NdNi2Ge2 (I4/mmm): calculated and measured properties

### Lattice constant c
| source | value | notes |
|---|---|---|
| DFT-PBE | 10 Å | calculated |
| DFT-PBEsol | 9.888 Å | calculated |
| measured | 9.835 Å | powder X-ray diffraction |
| measured | 9.842 Å | CeAl2Ga2 type |

### Lattice constant a
| source | value | notes |
|---|---|---|
| DFT-PBEsol | 4.051 Å | calculated |
| DFT-PBE | 4.137 Å | calculated |
| measured | 4.12 Å | powder X-ray diffraction |
| measured | 4.115 Å | CeAl2Ga2 type |